Calculations on GeHf<sub>2</sub>O<sub>8</sub>Ta (Pmm2) with GGA-PBE (remark: doubtful: it includes the strain energy of another functional's geometry) yield a heat of formation of -2.74 eV per atom. With GLLB-SC, we obtain for lead scandium tantalum oxide (P4/mmm) (remark: doubtful) a direction-averaged hole mass m<sub>h</sub> (harmonic mean) of 0.645 m_e. Calculations on Nb4S6SeTe (P3m1) with rev-vdW-DF2 (remark: doubtful) yield a near-Fermi-level density of states (DOS, window half-width ≈ 0.4 eV) of 0.733 states/eV per atom. Calculations on GeIr (Pnma) (-0.5% equibiaxial strain in (001)) with r²SCAN yield a near-Fermi-level density of states (DOS, window half-width ≈ 0.2 eV) of 0.507 states/eV per atom, a strain energy of 0.876 meV atom⁻¹ and a half-trace of the in-plane stress tensor (compression negative) of -1.471 GPa. Calculations on cubic strontium tin oxide (external pressure of 8 GPa) with r²SCAN+SOC (remark: doubtful) yield a direction-averaged hole mass m<sub>h</sub> (harmonic mean) of 0.988 m_e. Calculations on AuBiTe<sub>2</sub> (P3m1) with DFT-LDA yield a near-Fermi-level density of states (DOS, window half-width ≈ 0.2 eV) of 0.231 states/eV per atom and a mean magnitude of the group velocity on the Fermi surface of 4.382 10⁵ m/s. With r²SCAN, we obtain for Au<sub>2</sub>BiO<sub>4</sub>Sc (P-3m1) (+0.75% equibiaxial strain in (0001)) a strain energy of 0.552 meV atom⁻¹ and a half-trace of the in-plane stress tensor (compression negative) of 0.972 GPa. With GGA-PBE, we obtain for AsB<sub>3</sub>PSb (P3m1) a density of 4.907 g/cc, a mean NN distance of 2.050 angstrom, a lattice parameter along the a axis of 3.460 angstrom, a c of 8.490 angstrom and a mean bond length between the B site and its 4 nearest neighbours of 2.122 angstrom. With GFN1-xTB (tight binding), we obtain for Mo3ReS8 (Imm2, No. 44) (+1% biaxial strain parallel to (001)) (remark: doubtful: it relaxed to a cell whose proportions differ from the given one's by over 8%) a near-Fermi-level density of states (DOS, window half-width ≈ 0.4 eV) of 0.225 states/eV per atom, a strain energy of 1.113 meV atom⁻¹ and a half-trace of the in-plane stress tensor (compression negative) of 0.971 GPa. With r²SCAN, we obtain for elemental tantalum (Fm-3m) a cell volume per atom of 18.7 Å3/atom. In experiments on Ta (P-421m), the volume is 18.41 Å³/atom (diffraction). With MACE-MPA-0 (machine-learned potential), we obtain for Nb3ReS8 (R3m) (remark: doubtful: it includes the strain energy of another functional's geometry) a heat of formation of -0.89 eV per atom. With r²SCAN, we obtain for a sheet of MoSe<sub>4</sub>W (isotropic in-plane strain of +2%) a calculated minimum direct band gap of 1.367 eV. With optB88-vdW, we obtain for O<sub>9</sub>Pb<sub>3</sub>Sn<sub>2</sub>Zr (P4mm) (fixed Pb<sub>3</sub>ZrTi<sub>2</sub>O<sub>9</sub> cell) a direction-averaged hole mass m<sub>h</sub> (harmonic mean) of 0.727 m_e. With GGA-PBEsol, we obtain for CdMgO<sub>4</sub>Zn<sub>2</sub> (P3m1) a lattice parameter along the a axis of 3.312 angstrom, a c of 21.68 angstrom, a density of 5.344 g/cc, a mean NN distance of 1.991 angstrom, a smallest first-neighbour distance of magnesium of 1.959 angstrom and a longest Mg bond length in the first coordination shell of 1.995 angstrom. Calculations on AlCTaTi (P6<sub>3</sub>mc) with GGA-PBE yield a heat of formation of -0.70 eV per atom. Calculations on O<sub>6</sub>PbSr<sub>2</sub>Ti (P4/mmm) (external pressure of 6 GPa) with SevenNet-l3i5 (machine-learned potential) yield a cell volume per atom of 13.4 Å3/atom. Calculations on manganese diselenide (Pa-3) (ε<sub>biax</sub> = +3% in the (001) plane, all other strains zero) with GGA-PBEsol (remark: not the ground state) yield a net magnetic moment μ of 0.35 μ_B/atom. Experiment gives MnSe2 (P-3m1) a saturation moment per atom of 1.3 μB (monolayer, film, approximate, MBE-grown on GaSe-seeded GaAs). Calculations on C<sub>3</sub>Si<sub>2</sub> (I-4m2) (uniaxial [001] strain of +2.4%) with Tersoff (force field) yield a strain energy of 7.428 meV atom⁻¹ and a uniaxial stress (+ tensile, − compressive) of 10.38 GPa. With PET-MAD-S 1.6 (machine-learned potential), we obtain for O<sub>6</sub>SW (P42<sub>1</sub>2) (remark: without LO-TO splitting) a highest optical phonon frequency at Γ of 1278 cm⁻¹. Calculations on In3AlN4 (C2/m) (+2% uniaxial strain along [001]) with GGA-PBEsol yield a lattice parameter along the a axis of 10.11 angstrom, a lattice constant b of 4.522 angstrom, a c of 9.206 angstrom, a density of 7.598 g/cc, a mean NN distance of 2.170 angstrom and a smallest first-neighbour distance of aluminum of 2.090 angstrom. With HSE06@PBE, we obtain for a sheet of PPb an ionization energy of 5.57 eV. Calculations on ilmenite TiNiO3 (R-3) with GGA-PBE yield a calculated energy band gap of 0.96 eV. With GGA-PBE, we obtain for S<sub>7</sub>Sn<sub>3</sub>TeTi (R3m) (-1.5% equibiaxial strain in (0001)) a cell volume per atom of 24.3 Å3/atom. Calculations on As<sub>6</sub>GaIn<sub>5</sub> (Pm) with PET-OMAD-S (machine-learned potential) yield a cell volume per atom of 27.3 Å3/atom.